First-principles data

cubic perovskite SrFeO3 [Pm-3m] was studied in HSEsol, where its largest local spin magnetic moment μ_spin equals 3.670 μ_B. As measured, it has an ordered moment of 2.7 μB (cubic perovskite, for Fe, 77 K, stoichiometric, helical order).
The (100) surface of MgZr2TiBi2 [Immm] (4.2 Å film) was studied in PBE, where its work function Φ equals 3.6 eV.
Within LDA, CsRbSn4Cl5Br5 [P1] is found to have a formation energy of -1.4 eV atom⁻¹.
Within HSE06@PBE, spinel Hf3N4 is found to have a theoretical VBM–CBM gap of 2.0 eV. In experiments on Hf3N4 (I-43d), the band gap is 1.8 eV (at an unstated temperature, by x-ray absorption and emission).
zinc-blende SiGe [F-43m] was studied in HSE06@PBE (remark: doubtful: the k-points may have missed a band edge, or a crossing of bands), where its theoretical maximum bandgap in the neighbourhood of the Fermi energy equals 1.188 eV and its theoretical HOMO-LUMO energy gap ΔEHL equals 1.188 eV. As measured, Si0.5Ge0.5 (alloy, amorphous) has an optical gap of 1.45 eV (film, hydrogenated a-Si,Ge:H, about 50 at.% Ge, glow discharge, Tauc plot).
Within r2SCAN, the (0001) surface of eta-TiNi3 [P63/mmc] (10.3 Å film) (remark: doubtful: it includes the strain energy of another functional's geometry) is found to have a surface formation energy of 2.4 J/m^2.
Br substituting for Se (site 1 of 2) in Mo2SSe2Te [P3m1] (1 in 8) was studied in B3LYP (remark: doubtful: the moment doesn't fit the electron count, so bands are partly filled on this k-mesh), where its theoretical maximum bandgap in the neighbourhood of the Fermi energy equals 0.236 eV, its theoretical HOMO-LUMO energy gap ΔEHL equals 0.000 eV, its total spin magnetic moment of the cell equals 0.500 μ_B and its largest local spin magnetic moment μ_spin equals 0.204 μ_B.
Within PBE+D3, the (11-20) facet of HgZnO2 [P3m1] (6.7 Å film) (remark: doubtful: it includes the strain energy of another functional's geometry) is found to have a surface formation energy of 0.9 J/m^2.
The (11-20) facet of MgZnO2 [P3m1] (6.6 Å film) was studied in SevenNet-0 (machine-learned potential), where its surface formation energy equals 1.1 J/m^2.
A sheet of delta-GaSe [P63mc] (3 layers) was studied in PBE+D3(BJ), where its mean nearest-neighbour distance equals 2.468 Å, its geometric thickness (center to center of the outermost atoms) equals 20.77 Å and its average interlayer spacing equals 7.969 Å.
The (001) facet of W2MoSi4Ge2 [C2] (6.7 Å film) was studied in PET-OMat-S (machine-learned potential), where its surface formation energy equals 1.4 J/m^2.
Within MACE-MPA-0+D3(BJ) (machine-learned potential), CdHgZn2Se3S [Pm] is found to have a G_Hill of 17.05 GPa, a VRH-averaged elastic modulus E of 46.34 GPa, an ω_max(Γ) of the simulation cell of 257.8 cm-1 and an alloy formation enthalpy from the Pm parent compounds CdHgZn2S4 and CdHgZn2Se4 of 16.92 meV/atom.
Within PBEsol, MgSiO3 [C2/m] is found to have an average distance between Si and its 4 nearest neighbours of 1.662 Å.
Within PBE+D3, a N(O) center in La2O3 [P6/mmm] (under +2% of biaxial strain in the (0001) plane, 1 in 18) is found to have a theoretical maximum bandgap in the neighbourhood of the Fermi energy of 0.568 eV and a theoretical HOMO-LUMO energy gap ΔEHL of 0.551 eV. In the lab, undoped La2O3 (P-3m1) shows a band gap of 6.0 eV.
Within PBEsol, CsH2AsO4 [P21/m] is found to have an electron effective mass m* of 0.52 m₀.
Within WC, Mg6SeTe5 [P3m1] is found to have a formation energy of -0.9 eV atom⁻¹.